First-principles data

rhombohedral Cd5Pb2Se7 in R3m | HSE06 | computed smallest direct gap 1.669 eV
TiMoSe2Te2 in C2/m | MACE-MPA-0 (machine-learned potential) (remark: doubtful: it includes the strain energy of another functional's geometry) | formation energy -0.61 eV/atom
orthorhombic WMoS4 in Pmma | PET-OMAD-S (machine-learned potential) (remark: doubtful: it includes the strain energy of another functional's geometry) | energy relative to the P-6m2 order with 0% unlike pairs -3.484 meV/atom
tetragonal H4Pb2CuO4I2 in P4mm | SevenNet-l3i5 (machine-learned potential) (remark: without LO-TO splitting) | highest zone-center phonon frequency 3443 cm-1
LaY2RhPd2Sn3 in Amm2 | LAK | formation energy -0.88 eV/atom
cubic Ba2CaMnO6 in Fm-3m | r2SCAN | net magnetic moment 0.10 μB/atom
tetragonal B2Al3N4P in I-4m2 | PBEsol | mean electron effective mass 0.39 m_e
monoclinic Nb3VO10 in Pm | HSE06 | computed band gap 3.16 eV
monoclinic YLuH2O2S2 in Pm, biaxially strained by +2.4% in the (001) plane, cell otherwise fixed | HSE06+BSE | reflectance at 589 nm 15.61 % | refractive index at 589 nm 2.306
orthorhombic C2Si3 in Imma, P = 3 GPa | LAK | density of states within about 0.2 eV of the Fermi level 0.160 states/eV per atom
monoclinic Pd5Al2 in C2/c | r2SCAN | density 9.509 g/cm³ | mean distance to the nearest neighbour 2.540 Å | lattice constant a 12.59 Å | lattice constant b 4.517 Å | lattice constant c 7.268 Å | β of the conventional cell 97.82 °
TiW3C2N2 in P3m1 | PBEsol | computed band gap 0.00 eV
monoclinic MnNi10 in C2/m, ε_[010] = +3.6%, uniaxial | PBEsol | computed band gap 0.00 eV
monoclinic Ni5Co2Pt4 in Cm | r2SCAN | formation energy -0.09 eV/atom
hexagonal Gd2O3 in P6_3/mmc | LC-ωPBE | elastic constant C44 61.43 GPa | largest spin moment on one atom 6.930 μB | Poisson's ratio (Hill average) 0.318 | longitudinal speed of sound in a polycrystal 5.360 km/s | transverse speed of sound in a polycrystal 2.768 km/s | elastic Debye temperature 366.2 K; vs observed: Gd2O3 (C2/m): Debye temperature 362 K (polycrystal, from elastic constants, sonic resonance); Gd2O3 (cubic, Ia-3): Poisson's ratio 0.276 (293 K)
La2Si2O7 in C2/m | MS2 (remark: doubtful: it includes the strain energy of another functional's geometry) | formation energy -3.33 eV/atom
tetragonal Ba3HfSnO7 in I4mm | MS-PBEl | computed smallest direct gap 3.561 eV
trigonal Ga2Al4As5P in P3m1 | SevenNet-l3i5 (machine-learned potential) | shear modulus (Hill average) 31.35 GPa | Young's modulus (Hill average) 81.14 GPa | elastic constant C11 111.0 GPa | elastic constant C12 48.75 GPa | elastic constant C13 36.17 GPa | elastic constant C33 127.0 GPa
trigonal Ti3Re8Al in P3m1, biaxially strained by -3% in the (0001) plane | r2SCAN | volume 15.5 Å³/atom
orthorhombic Pd2Ni in Pnma, FM spin arrangement | r2SCAN | density of states within about 0.4 eV of the Fermi level 1.103 states/eV per atom | spin polarisation near the Fermi level -62.27 % | largest spin moment on one atom 0.987 μB
ZnYGaSe2Te2 in C2 | PBEsol | formation energy -0.76 eV/atom
tetragonal NiTe in I4/m | HSE06 | computed band gap 0.00 eV
HfW4Se10 in P-3m1 | rMS-RPBEl (remark: doubtful: it includes the strain energy of another functional's geometry) | formation energy -0.33 eV/atom
SrPbIn2Al2Te8 in P422 | PBEsol | bulk modulus 27 GPa